1. BeMg4S3Te2 (space group R3m): AM05 (remark: doubtful: it includes the strain energy of another functional's geometry) formation energy -0.87 eV per atom
2. Sr2AgAl intermetallic (space group #38): LDA formation energy -0.21 eV per atom
3. CsO6SbTe (space group #149): r²SCAN+rVV10 hole mass (harmonic mean over directions) 2.359 m_e
4. BaCuBiTe3 (barium copper bismuth telluride) (space group #11): HSE06 theoretical smallest direct gap 1.345 eV
5. PtAg3 intermetallic (space group #221): HSE06 (remark: doubtful) density of states within about 0.2 eV of the Fermi level 0.220 states/eV per atom
6. CsPSSe2 (space group Immm), +1.6% uniaxial strain along [100], other dimensions held: PBEsol theoretical band gap 1.21 eV
7. ordered AlSb0.625As0.375 (space group #146): MS1 theoretical band gap 0.31 eV
8. InAuSn intermetallic (space group #216): HSE06 elastic constant C44 18.09 GPa, Poisson's ratio (Hill average) 0.379, longitudinal speed of sound in a polycrystal 3.101 km/s, transverse speed of sound in a polycrystal 1.371 km/s, elastic Debye temperature 158.7 K
9. Ta2VSi6 (tantalum vanadium silicide) (space group #21): r2SCAN volume 13.8 Å³ per atom
10. V3Mn2Co intermetallic (space group #123): LDA magnetic moment 0.24 μB per atom
11. RbGe (space group P-62m): r2SCAN volume 47.1 Å³ per atom; vs measured: RbGe (P-43n): volume 35.92 Å³/atom (296 K, diffraction)
12. trigonal Se (space group P3121), -0.8% biaxial strain in the (11-20) plane: r²SCAN+rVV10 energy relative to the unstrained cell 0.671 meV/atom, mean in-plane stress, positive in tension -0.467 GPa